Calculated properties

HSE06+D3(BJ) predicts that C6H8N2O2Te (space group P21/c) has a calculated E_g of 2.63 eV.
Experiment gives unstrained BeO (P63mc) a band gap of 10.6 eV. HSE12s gives alpha-beryllia (-1.2% [1-100] uniaxial strain) a calculated E_g of 10.12 eV.
As measured, unstrained GeS (Pnma) has a band gap of 1.6 eV. rev-vdW-DF2 gives orthorhombic GeS (space group Pnma) (+3.6% shear strain between [010] and [001]) a calculated E_g of 1.05 eV.
DFT-r2SCAN gives NiGa4 (space group P3121) a calculated E_g of 0.00 eV.
LAK gives MnPtSe4 (space group C2/m) a calculated E_g of 0.00 eV.
DFT-HSE06 predicts that HgSnBi2 (space group Fm-3m) has a calculated E_g of 0.00 eV.
DFT-r2SCAN gives YNi2B2 (space group Fddd) (-1% [001] uniaxial strain) a calculated E_g of 0.00 eV.
DFT-r2SCAN predicts that BaSrZrS4 (space group P21/m) (on the lattice of BaSrTiS4) has a calculated E_g of 2.68 eV.
DFT-PBEsol predicts that Cd2Al3GaTe8 (space group C2) has a calculated E_g of 1.40 eV.
HSE12 predicts that Al5PSb4 (space group R3m) (+0.5% biaxial strain in the (0001) plane) has a calculated E_g of 1.14 eV.
DFT-HSE06 gives BaSrZnBi2 (space group Cmc21) (keeping the BaCaZnBi2 lattice) a calculated E_g of 0.52 eV.
HSE06+D3 gives SnGeSSe3 (space group P3m1) a calculated E_g of 0.53 eV.
DFT-HSE06 gives Pb3CdSe2Te2 (space group R-3m) (-1.5% biaxial strain in the (11-20) plane) a calculated E_g of 0.96 eV.
Experiment gives AuSn (B8_1, P63/mmc) a band gap of 0 eV (a metal, no gap). DFT (LDA) gives AuSn (space group Pm-3m) a calculated E_g of 0.00 eV.
DFT-PBEsol gives BaPbZr2O6 (space group Amm2) (keeping the BaPbTi2O6 lattice) a calculated E_g of 3.07 eV.
DFT-PBEsol gives VS2 (space group P42/mnm) (+2.25% shear strain between [001] and [110]) a calculated E_g of 0.00 eV.
DFT-PBEsol predicts that ScTiFe2 (space group P4/mmm) has a calculated E_g of 0.00 eV.
DFT-HSE06 predicts that Sc2C3N6 (space group R-3c) (P = 2.5 GPa) has a calculated E_g of 4.70 eV.
DFT-HSE06 gives Mg2CdZn2Te5 (space group I-4m2) a calculated E_g of 2.24 eV.
DFT-PBEsol predicts that TaW5 (space group C2/m) has a calculated E_g of 0.00 eV.
DFT-HSE06 gives CaGeTe2 (space group Fd-3m) a calculated E_g of 2.28 eV.
HSEsol predicts that Hf2Te (space group C2/m) ((001) biaxial strain, ε_∥ = +3%, ε_⊥ = 0) has a calculated E_g of 0.00 eV.
PBEsol+DMFT gives CoNi2Li (space group P4/mmm) (keeping the CoNi2Zn lattice) a calculated E_g of 0.00 eV.
optB86b-vdW predicts that Mo5CrN6 (space group C2/m) has a calculated E_g of 0.00 eV.
BEEF-vdW gives Ru6Cd5P (space group Immm) (at 10 GPa) a calculated E_g of 0.00 eV.
HSE06+D3(BJ) predicts that C3H3N7O3 (space group P-1) has a calculated E_g of 4.31 eV.
DFT-HSE06 predicts that Mg3CdO4 (space group Pmmm) has a calculated E_g of 3.42 eV.
DFT-HSE06 gives Y3Pt3Sn (space group Cmcm) a calculated E_g of 0.00 eV.
B3PW91 predicts that CaInAlSe4 (space group I-4) ((100) biaxial strain, ε_∥ = +2%, ε_⊥ = 0) has a calculated E_g of 3.48 eV.
Experimentally, InN (P63mc) has a band gap of 0.7 eV (photoluminescence). B3LYP gives wurtzite InN (space group P63mc) a calculated E_g of 0.95 eV.
DFT-HSE06 predicts that VMo3 (space group Fm-3m) (P = 2.5 GPa) has a calculated E_g of 0.00 eV.
DFT-HSE06 predicts that BaSrPb2S4 (space group P2/m) has a calculated E_g of 2.44 eV.